tetragonal K2NaNbSe4 [I-42m, tetragonal]
functional: MS1
energy of formation: -1.1 eV per atom

ilmenite MgO3Sn
functional: PET-OMAD-S (machine-learned potential)
elastic constant C44: 71.04 GPa
highest zone-centre vibration of the computed cell: 609.8 cm⁻¹
Poisson's ratio (Hill average): 0.281
longitudinal speed of sound in a polycrystal: 6.687 km/s
transverse speed of sound in a polycrystal: 3.694 km/s
elastic Debye temperature: 545.3 K

Pb6SSe5 [C2/m], +1% biaxial strain in the (100) plane
functional: DFT-PBEsol
volume: 28 Å³ per atom

Ni2GeO4 [Fd-3m], at 8 GPa
functional: DFT-r2SCAN
calculated band gap: 2.2 eV

orthorhombic BiFe2O8Sb [Immm, orthorhombic], under uniaxial strain of +0.8% in the [100] direction
functional: TASK
calculated smallest direct gap: 1.426 eV

hexagonal Li3P [P63/mmc]
functional: HSE06@PBE
calculated smallest direct gap: 2.911 eV

orthorhombic PbS4Sr3 [Pmmm, orthorhombic]
functional: QSGW
calculated band gap: 3.7 eV

monoclinic Ag3F7Zr [Cm, monoclinic]
functional: DFT-PBEsol
volume: 15 Å³ per atom

hexagonal Zn2Zr [P63/mmc, hexagonal]
functional: DFT-r2SCAN
calculated band gap: 0.0 eV
measured: Zn2Zr (phase not stated): band gap 0 eV (a metal, no gap)

orthorhombic Cu2GeS3 [Imm2, orthorhombic], under uniaxial strain of -1.5% in the [010] direction
functional: DFT-HSE06
remark: doubtful
calculated smallest direct gap: 0.750 eV
measured: unstrained Cu2GeS3 (Cc): band gap 1.59 eV (exciton photoluminescence)

Sc2CuAl [Amm2]
functional: DFT-HSE06
energy of formation: -0.3 eV per atom

monoclinic In2SSb2Se2Te3 [Pm, monoclinic]
functional: rVV10
volume: 33 Å³ per atom